Calculated properties

Compound & Symmetry & Case & Functional & Remark & Result & expt. \\
\hline
Pb3C2Ge(11-20) surface & P3m1, trigonal & 7.8 Å film & r²SCAN & - & surface energy 0.6 J/m2 & - \\
In3Ga2AlN6 & Cm, monoclinic & - & r²SCAN & - & mean electron mass 0.14 m_e & - \\
Cd2SeTe(11-20) surface & P3m1, trigonal & 6.8 Å film & HSEsol & - & calculated band gap 2.4 eV & - \\
AlBSb2 & R3m, rhombohedral & Ge_B, 1 in 7 & revTPSS & - & density of states within about 0.4 eV of the Fermi level 0.131 states/eV per atom & - \\
AlVO4(100) surface & I-4m2, tetragonal & 7.4 Å film & DFT-LDA & - & ionization energy 8.3 eV & - \\
Hf4N3 & I4/mmm, tetragonal & neutral V_N (site 1 of 2), 35-atom cell & vdW-DF-cx & - & density of states within about 0.4 eV of the Fermi level 0.443 states/eV per atom & - \\
In3GaTeSe3 & P3m1, trigonal & - & HSE & - & calculated widest gap near the Fermi level 1.139 eV; calculated gap between filled and empty levels 1.139 eV & - \\
Cd4TeSe3 & P-43m, cubic & - & PBEsol0 & doubtful: it includes the strain energy of another functional's geometry & energy of mixing from CdTe and CdSe in the F-43m structure 12.02 meV/atom & - \\
GeSiO4(010) surface & Cmmm, orthorhombic & 12.3 Å film & GGA-PBE & - & electron affinity 5.5 eV & - \\
SnPb2Mg3Se6 & C2/m & - & PBE0@PBE & - & calculated smallest direct gap 1.814 eV & - \\
Bi2ZnS4 & I-42d, tetragonal & - & PBE+D3 & - & volume 26 Å³/atom & - \\
Sr2ZrTiO6 & I4/m, tetragonal & - & GGA-PBE & - & calculated band gap 2.6 eV & - \\
HfZrTiGeO8 & I-4, tetragonal & - & MACE-MPA-0 (machine-learned potential) & - & bulk modulus 198 GPa & - \\
HfTiN2 & P2/m, monoclinic & Pb_Ti (site 2 of 2), 1 in 6 & WC & doubtful: it includes the strain energy of another functional's geometry & substitution energy 7.9 eV & - \\
Cd4SSeTe2 & Pmm2, orthorhombic & - & PET-MAD-S 1.6+D3(BJ) (machine-learned potential) & - & energy of formation -0.6 eV/atom & - \\
In5N2P3(11-20) surface & R3m, rhombohedral & 7.8 Å film & r²SCAN & - & surface energy 0.5 J/m2 & - \\
Rb & Im-3m & Cs substituting for Rb, 1 in 32 & r²SCAN & - & substitution energy 0.0 eV & - \\
MgTe & - & (10-10) film, about 7 Å thick, with S for the outermost Te & PBE+D3(BJ) & - & calculated smallest direct gap 1.490 eV & - \\
MnCoSi & Pnma & (100) surface, 5.6 Å film & BLYP & - & density of states within about 0.2 eV of the Fermi level 0.663 states/eV per atom; spin polarisation near the Fermi level -28.30 %; largest spin moment on one atom 3.436 μB & - \\
SrS2 & I4/mcm, tetragonal & P_S, 1 in 16 & GGA-PBEsol & doubtful & net spin moment of the cell 0.110 μB; largest spin moment on one atom 0.020 μB & - \\
WMoSeTe3 & P3m1, trigonal & neutral Se_W, 24-atom cell & rev-vdW-DF2 & - & mean outward shift of the defect site's first shell of neighbours 0.217 Å; largest shift of a host atom 0.637 Å & - \\
Al8P3As5 & Cm & neutral Al vacancy (site 5 of 8), 32-atom cell, from the pure elements & GGA-PBE & - & defect formation energy 4.5 eV & - \\
Zr2Au(101) surface & I4/mmm, tetragonal & 12.6 Å film & GGA-PBEsol & - & density of states within about 0.2 eV of the Fermi level 0.809 states/eV per atom & - \\
VPBr & P63mc, hexagonal & Cl_Br, 1 in 8 & r²SCAN+rVV10 & doubtful: it includes the strain energy of another functional's geometry & substitution energy -0.5 eV & - \\
C38-type MnAlGe & - & - & r²SCAN & - & density of states within about 0.2 eV of the Fermi level 0.340 states/eV per atom; spin polarisation near the Fermi level 38.76 %; largest spin moment on one atom 2.399 μB & ordered moment = 1.4 μB (powder, for Mn, neutron diffraction) \\
Sc2Ge2S5 & P-3m1, trigonal & - & DFT-LDA & doubtful: it includes the strain energy of another functional's geometry & energy of formation -1.3 eV/atom & - \\
NiPO3 & C2/m, monoclinic & neutral H_i, 30-atom cell & DFT-LDA & not the ground state & net spin moment of the cell 11 μB; largest spin moment on one atom 1.470 μB & - \\
In6Ga4Al2As9N3 & P3m1, trigonal & - & GGA-PBEsol & - & density 5.423 g/cm³; mean distance to the nearest neighbour 2.354 Å; lattice constant a 3.953 Å; lattice constant c 39.32 Å; mean distance from As to its 4 nearest neighbours 2.491 Å; mean distance from N to its 4 nearest neighbours 2.292 Å & - \\
dyscrasite (Ag3Sb) & Pmm2, orthorhombic & neutral V_Sb, 32-atom cell & GGA-PBE & - & mean outward shift of the defect site's first shell of neighbours -0.092 Å; largest shift of a host atom 0.336 Å & - \\
Al2NP & P3m1 & (11-20) surface, 8.6 Å film & DFT-LDA & doubtful: it includes the strain energy of another functional's geometry & surface energy 0.5 J/m2 & - \\
La2TaNbO8 & C2, monoclinic & - & HSE & - & calculated band gap 5.3 eV & - \\
FeTi2S4 & C2/m & (001) surface, 10.1 Å film & AM05 & doubtful & density of states within about 0.2 eV of the Fermi level 0.518 states/eV per atom & - \\